DFT results

PBEsol+DMFT predicts that NiGeO2 (P4/nmm, tetragonal) has a largest screened d-shell local moment in the paramagnetic phase of 1.820 μ_B and a maximum equal-time d-shell moment of 1.871 μ_B.
PBEsol predicts that an isolated sheet of indium gallium telluride (In3GaTe4) (-0.75% uniaxial strain along a shortest lattice vector) (remark: doubtful) has a CBM effective mass of 0.18 m_0.
Experimentally, CaSiO3 (P-1) at ambient pressure has a volume of 13.23 Å³/atom (diffraction). rigid-ion Morse (force field) gives cubic CaSiO3 perovskite (Pm-3m, cubic) (at 9 GPa) a volume per atom of 9.3 Å^3/atom.
PBEsol predicts that Na5Co2S4Br (I4mm, tetragonal) has a formation energy of -0.88 eV/atom.
rVV10 predicts that CS2 (P42/mnm, tetragonal) (remark: doubtful) has a CBM effective mass of 1.04 m_0.
evGW0@r2SCAN gives copper cadmium aluminum sulfide (CuCdAlS3) (Cm, monoclinic) a calculated band gap of 1.58 eV.
PBEsol predicts that CrSn2O6 (P42/mnm) (-0.8% uniaxial strain along [110]) has a R(589 nm) of 19.79 %, an index of refraction at 589 nm of 2.494, an extinction coefficient k at 589 nm of 0.479, an index of refraction at 193 nm of 1.864 and an extinction coefficient k at 193 nm of 1.306.
PBEsol predicts that La3Hg3Bi4 (I-43d) has a density of states within about 0.4 eV of the Fermi energy of 0.570 states/eV per atom.
SevenNet-0 (machine-learned potential) gives monoclinic Cu2GeS3 (-1% biaxial strain in the (100) plane) a volume per atom of 18.6 Å^3/atom.
HSE06 gives Ag2B2SSe3 (P1, triclinic) (P1 order with 50% unlike pairs) a formation energy of -0.20 eV/atom.
r2SCAN gives Ta7Co6 (R-3m) (+1% biaxial strain in the (0001) plane) a cell length a of 4.984 Å, a lattice parameter c of 25.84 Å, a theoretical density of 14.52 g/cc, a nearest-neighbor distance averaged over all atoms of 2.546 Å, a shortest bond length from Co to its first coordination sphere of 2.433 Å and a longest Co bond length in the first coordination shell of 3.031 Å.
r2SCAN predicts that the Nb-Ti-Mo compound Nb2TiMo (P4/mmm, tetragonal) (on the lattice of Nb2WMo) has a density of states within about 0.2 eV of the Fermi energy of 1.275 states/eV per atom and an average electron speed at the Fermi level of 4.077 10⁵ m/s.
MACE-MPA-0 (machine-learned potential) gives GdTlSe2 (R-3m) a bulk modulus B of 35 GPa.
rev-vdW-DF2 gives MoWS4 (P-6m2) a theoretical density of 6.305 g/cc, a nearest-neighbor distance averaged over all atoms of 2.413 Å, a cell length a of 3.169 Å, a lattice parameter c of 12.36 Å and a mean bond length between the W site and its 6 nearest neighbours of 2.416 Å.
r2SCAN gives the Ba-Ru-Au compound Ba2RuAu (R3m, rhombohedral) a formation energy of -0.11 eV/atom.
evGW0@r2SCAN gives Hf2ZrSiC4 (P3m1, trigonal) (P3m1 order with 20% unlike pairs) a calculated band gap of 1.56 eV.
PBEsol predicts that LaCdSbS (R-3m) (on the lattice of LaZnSbS) has a calculated band gap of 0.71 eV.
PBEsol gives nickel cobalt silicide (NiCo3Si8) (Cmmm, orthorhombic) (-0.8% biaxial strain in the (001) plane) a density of states within about 0.4 eV of the Fermi energy of 0.280 states/eV per atom, an energy difference ΔE with respect to the unstrained lattice of 1.751 meV/atom and an average in-plane stress (tensile positive) of -2.624 GPa.
LDA predicts that W (Pm-3n, cubic) (+2% uniaxial strain along [111]) (remark: doubtful: the k-mesh, or the interpolation on it, may be too coarse) has a density of states within about 0.2 eV of the Fermi energy of 0.376 states/eV per atom.
TPSS gives the Mo-Co-Rh compound Mo4CoRh (F-43m, cubic) a density of states within about 0.2 eV of the Fermi energy of 0.795 states/eV per atom, a near-E_F spin polarization of 2.54 % and a maximum local spin moment of 1.538 μ_B.
MACE-MPA-0 (machine-learned potential) predicts that SnGeSe4 (P-42c, tetragonal) has a lowest optical-branch frequency at the BZ center (negative for an imaginary mode) of 34.66 cm⁻¹.
Experimentally, WO3 (P21/c) has a volume of 13.22 Å³/atom (diffraction). HSE06 gives WO3 (Pbcn) a volume per atom of 13.8 Å^3/atom.
PBEsol gives the Ag-Zn compound Ag3Zn (Pm-3m, cubic) (on the lattice of Ag3Hg) a calculated band gap of 0.00 eV.
PBEsol predicts that MgB2GeO6 (R-3, rhombohedral) (at 2 GPa) has an onset of the high-absorption region (α ≥ 10/μm) of 5.668 eV, a R(589 nm) of 9.399 %, an index of refraction at 589 nm of 1.884, an extinction coefficient k at 589 nm of 0.000, an index of refraction at 193 nm of 2.293 and an extinction coefficient k at 193 nm of 0.371.
rigid-ion Morse (force field) predicts that titanium tin oxide (TiSn3O8) (Immm, orthorhombic) (-2% biaxial strain in the (001) plane) has an energy difference ΔE with respect to the unstrained lattice of 16.32 meV/atom and an average in-plane stress (tensile positive) of -11.79 GPa.
WC gives cobalt titanium vanadium oxide (CoTiVO4) (Cm, monoclinic) (remark: doubtful: it includes the strain energy of another functional's geometry) a formation energy of -2.23 eV/atom.
AM05 gives Sr2ZnN2O8 (C2/m, monoclinic) a hole conductivity effective mass (directional harmonic mean) of 1.686 m_0.
r2SCAN+SOC gives the Nb-Ta-Mo compound Nb3Ta2Mo2 (R-3m, rhombohedral) a calculated band gap of 0.00 eV.
SOGGA11 predicts that the Mn-Ni-Cu compound MnNi5Cu6 (Immm, orthorhombic) (at 3 GPa) has a density of states within about 0.4 eV of the Fermi energy of 1.067 states/eV per atom, a near-E_F spin polarization of -11.34 % and a maximum local spin moment of 3.282 μ_B.
PBEsol gives Pb2CuO2ClBr (I4mm, tetragonal) a density of states within about 0.2 eV of the Fermi energy of 0.161 states/eV per atom.
r2SCAN predicts that the Ni-Au compound NiAu4 (I4/mmm, tetragonal) has a density of states within about 0.2 eV of the Fermi energy of 0.466 states/eV per atom.
AM05 predicts that MgIn2SnAs4 (P1) (remark: doubtful: it includes the strain energy of another functional's geometry) has a formation energy of -0.23 eV/atom.